DFT results

Compound & Symmetry & System & Theory & Remark & Result & observed \\
\hline
ZrHfMo & No. 107 & - & hybrid DFT (HSE06) & - & calculated band gap 0.00 eV & - \\
Mg₂GaBiO₆ & No. 146 & - & DFT (r2SCAN) & - & lattice parameter a 5.212 Å; cell length c 13.94 Å; crystallographic density D_x 6.428 g cm⁻³; average nearest-neighbour interatomic distance 2.001 Å; distance from magnesium to the closest atom in its first coordination shell 2.030 Å; maximum distance from Mg to its first-shell neighbors 2.157 Å & - \\
CdIn₂GeO₆ & No. 148 & - & SCAN & doubtful: it includes the strain energy of another functional's geometry & enthalpy of formation -1.66 eV per atom & - \\
ZrAuAl & P63/mmc & -1.5% uniaxial strain along [11-20] & DFT (LDA) & - & N(E) within ~0.2 eV of E_F 0.722 states/eV per atom & - \\
Zn₃Se₂O & No. 36 & - & DFT-PBEsol & doubtful & average ε_∞ 7.133; mean κ_lat (T = 300 K) 8.178 W m-1 K-1; average lattice thermal conductivity of the isotopically pure crystal at room temperature 8.509 W m-1 K-1; n_∞ (orientational average) 2.671 & - \\
WN2 & P-6m2 & -2.4% biaxial strain in the (10-10) plane & DFT-PBEsol & - & cell volume per atom 9.1 A^3/atom & unstrained WN2 (R-3m): volume = 13.18 Å³/atom (diffraction) \\
delafossite PdCoO2 & R-3m & - & PET-OMAD-S (machine-learned potential) & - & cell volume per atom 10.1 A^3/atom & - \\
LuSeF & No. 63 & - & hybrid DFT (HSE06) & - & cell volume per atom 21.0 A^3/atom & - \\